Simulation summary

barium potassium sulfide BaK2S2 in P-3m1, No. 164 by GW (G0W0@PBE) => theoretical lowest direct band-gap energy E_dir 4.352 eV
ScBiSe2Te in R3m by LDA (remark: without LO-TO splitting) => top zone-centre optical mode 248 cm-1
niobium tungsten sulfide NbWS4 in Cm, No. 8, -4.5% [010] uniaxial strain, lateral dimensions fixed by GFN1-xTB (tight binding) => average DOS within approximately ±0.2 eV of the Fermi level 0.622 states/eV per atom, E(ε) − E(0) 18.07 meV atom⁻¹, uniaxial stress (tension positive) -8.764 GPa
gold copper antimonide Au3Cu5Sb8 in P-3m1, No. 164, (0001) biaxial strain, ε = +1% by PBEsol => theoretical bandgap energy 0.0 eV
cadmium zinc telluride CdZnTe2 in P3m1, No. 156, under uniaxial strain of -2% in the [11-20] direction by PBE => reciprocal of the direction-averaged inverse hole effective mass 0.174 m_0, E(ε) − E(0) 2.006 meV atom⁻¹, uniaxial stress (tension positive) -0.919 GPa
galena (PbS) in Fm-3m by PET-MAD-S 1.6 (machine-learned potential) => atomic volume 27 A^3/atom [measured: volume = 26.06 Å³/atom (250 K, diffraction)]
AgH4YO4 in P2/m, No. 10, same cell size and shape as AgH4BiO4 by PBE0@PBE => theoretical bandgap energy 4.0 eV
Fe-Co-Ni compound Fe2Co3Ni in Cm, No. 8, (100) biaxial strain, ε = +1.5% by PBE => lattice parameter along the a axis 8.310 Å, length of lattice vector b 4.066 Å, c-axis lattice parameter 4.989 Å, density ρ 8.379 g/cm^3, average nearest-neighbor distance ⟨d_NN⟩ 2.406 Å, minimum distance from Ni to its nearest neighbors 2.458 Å
FeZnTe2 in P-4m2, +2.4% biaxial strain in the (001) plane by rev-vdW-DF2 => out-of-plane strain normal to (001) -2.124 %
Pt-Ni-Cu compound PtNiCu2 in R3m, No. 160 by optB88-vdW => magnetic moment 0.1 μB per atom
antiperovskite Fe3NiN, +1.5% [110] uniaxial strain, lateral dimensions fixed by BLYP => magnetic moment 1.6 μB per atom [measured: unstrained Fe3NiN (Pm-3m): saturation moment per atom = 1.44 μB]
AlCu2InO4 in P-3m1 by PBE => atomic volume 12 A^3/atom
SnGe4STe4 in R3m, No. 160, +1.5% [11-20] uniaxial strain, lateral dimensions fixed by rev-vdW-DF2 => E(ε) − E(0) 1.546 meV atom⁻¹, uniaxial stress (tension positive) 1.293 GPa
tetragonal GeO2, under uniaxial strain of +0.75% in the [110] direction by rigid-ion Morse (force field) => E(ε) − E(0) 0.702 meV atom⁻¹, uniaxial stress (tension positive) 3.167 GPa
AsVSe4 in P-6m2 by LDA => E_f -0.3 eV/atom
niobium tungsten oxide Nb3WO8 in Cmmm, No. 65, +2% (010) biaxial strain, out-of-plane dimension fixed by r2SCAN => average nearest-neighbor distance ⟨d_NN⟩ 2.025 Å, minimum distance from Nb to its nearest neighbors 2.041 Å, maximum first-shell Nb–neighbour separation r_max 2.154 Å
L11 PtCu in R-3m, -2% uniaxial strain along [0001] by PBE => lattice parameter along the a axis 2.755 Å, c-axis lattice parameter 12.70 Å, density ρ 15.44 g/cm^3, average nearest-neighbor distance ⟨d_NN⟩ 2.647 Å, minimum distance from Cu to its nearest neighbors 2.647 Å, maximum first-shell Cu–neighbour separation r_max 2.755 Å [measured: unstrained PtCu (hongshiite, R-3m): density = 15.63 g/cm³; unstrained PtCu (L1_1 (rhombohedral, ordered), R-3m): a = 2.7, c = 12.9 Å]
magnesium zinc oxide MgZn2O3 in Cm, No. 8, under uniaxial strain of +2% in the [010] direction by revPBE (remark: doubtful: it includes the strain energy of another functional's geometry) => E(ε) − E(0) 0.734 meV atom⁻¹
indium aluminum nitride InAlN2 in P3m1, No. 156, (0001) biaxial strain, ε = +1% by PBE => E(ε) − E(0) 2.398 meV atom⁻¹, mean in-plane stress σ_∥ (positive = tensile) 2.917 GPa
strontium copper oxide Sr2Cu3O5 in Immm, No. 71, (100) biaxial strain, ε = -3% by PET-OMAD-S (machine-learned potential) => atomic volume 12 A^3/atom
Ge3Sn3N8 in Pm, No. 6, under uniaxial strain of +2% in the [001] direction by PBE => theoretical bandgap energy 0.5 eV
GeSi3O8 in P2/m, +2% biaxial strain in the (001) plane by PBEsol => reciprocal of the direction-averaged inverse hole effective mass 1.313 m_0
GeSi3 in P-4m2, No. 115, (100) biaxial strain, ε = +2% by GW (G0W0@PBE) => theoretical lowest direct band-gap energy E_dir 0.934 eV
Hf2ZrNb2N5 in R-3m, +2% biaxial strain in the (0001) plane by PW91 => average DOS within approximately ±0.2 eV of the Fermi level 0.426 states/eV per atom
ε-Bi2O3 in Pccn, -1% biaxial strain in the (100) plane by PBEsol => E(ε) − E(0) 1.240 meV atom⁻¹, mean in-plane stress σ_∥ (positive = tensile) -0.968 GPa
HfTaSe4 in C2/m, on the lattice of HfVSe4 by PBE => average DOS within approximately ±0.2 eV of the Fermi level 0.332 states/eV per atom
Fe-Pt-Ni compound FePtNi2 in Pmmm, No. 47, (001) biaxial strain, ε = -2.4% by LDA => lattice parameter along the a axis 2.520 Å, length of lattice vector b 3.390 Å, c-axis lattice parameter 5.311 Å, density ρ 13.48 g/cm^3, average nearest-neighbor distance ⟨d_NN⟩ 2.452 Å, minimum distance from Pt to its nearest neighbors 2.520 Å
GeTi2O6 in C222 by PBE (remark: without LO-TO splitting) => top zone-centre optical mode 968 cm-1
aluminum indium phosphide Al5InP6 in P31m, No. 157 by r2SCAN => theoretical lowest direct band-gap energy E_dir 2.568 eV
Fe-Pt-Ni compound Fe3PtNi2 in P4/mmm, No. 123 by PBE => density ρ 10.80 g/cm^3, average nearest-neighbor distance ⟨d_NN⟩ 2.540 Å, lattice parameter along the a axis 2.614 Å, c-axis lattice parameter 10.80 Å, ⟨d_NN⟩ (Ni site, 12-fold coordination) 2.555 Å
LiCuCl2 in R-3m by r2SCAN => reciprocal of the direction-averaged inverse hole effective mass 2.037 m_0
lithium gold antimonide LiAuSb in P4/nmm, No. 129 by MACE-MPA-0 (machine-learned potential) (remark: without LO-TO splitting) => top zone-centre optical mode 279 cm-1